* Ga3Al3AsSb5 in P3m1: r2SCANh computed width of the largest electronic gap close to E$_{F}$ 1.074 eV, computed electronic gap between occupied and empty levels 1.074 eV
* Nb12 Ta1 V1 Zr2 in Imm2: r²SCAN avg. distance from V to its 14 NNs 3.042 angstrom
* As2 N1 Ni2 Sr2 in C2/m: HSEsol computed band-gap energy 0.0 eV
* Cd1 F6 K2 Na1 in I4/m: PBEsol (remark: doubtful: the average over energy may be far from the value at the Fermi level itself, and can even change the other way) D(E) averaged from about 0.4 eV below to about 0.4 eV above E$_{F}$ 0.566 states/eV per atom
* Ti4AuZn in P4/mmm, (110) surface, 4.2 Å film: r²SCAN surface energy γ 2.0 J/m2
* Cu1 Ir8(100) surface in I4/mmm, slab thickness = 16.2 Å: BEEF-vdW (remark: doubtful: it includes the strain energy of another functional's geometry) surface energy γ 2.8 J/m2
* Fe1 O4 P1 in P-1, neutral interstitial hydrogen atom, 36 atoms per supercell: HSE06 computed width of the largest electronic gap close to E$_{F}$ 1.795 eV, computed electronic gap between occupied and empty levels 0.266 eV, total spin magnetic moment of the cell 1 μ_B, largest single-site spin moment (m$_{max}$) 4.116 μ_B
* C5 Mo1 Nb1 W3 in P3m1, neutral carbon vacancy (site 3 of 5), pure-element reservoirs, 40-atom supercell: r²SCAN formation energy E$_{f}$ 2.6 eV
* Al2 Nb1 in P2/m: PBEsol volume 16 A^3/atom
* Co1 Mn4 Pt1 in P2$_{1}$/m: HSE06 total magnetic moment per atom 3.2 μ_B/atom
* Ba1 Ge2 Mn2 in I4/mmm: PBEsol D(E) averaged from about 0.2 eV below to about 0.2 eV above E$_{F}$ 0.607 states/eV per atom, spin polarisation of the electronic states near the Fermi level -47.72 %, largest single-site spin moment (m$_{max}$) 2.265 μ_B [experimental value: ordered moment = 3.6 μB (for Mn, 2 K, neutron diffraction)]
* Mg1 O1 in P6$_{3}$mc: HSE06 volume 12 A^3/atom [experimental value: Mg1 O1 (Fm-3m): volume = 9.33 Å³/atom (298 K, diffraction)]
* Hg1 Se2 Te1 Zn2(11-20) surface in P3m1, slab thickness = 4.2 Å: MS0 (remark: doubtful: it includes the strain energy of another functional's geometry) surface energy γ 0.2 J/m2
* Ge1 Hf1 Pt1(10-10) surface in P-62m, slab thickness = 17.4 Å: r2SCAN+SOC (remark: doubtful: it includes the strain energy of another functional's geometry) surface energy γ 2.2 J/m2
* Hg3 S2 Se1(010) surface in Cmc2$_{1}$, slab thickness = 10.9 Å: HISS+SOC ionization potential 6.3 eV
* ordered TaVSi$_{2}$As$_{1.5}$P$_{0.5}$ in I4mm: SevenNet-0 (machine-learned potential) volume 15 A^3/atom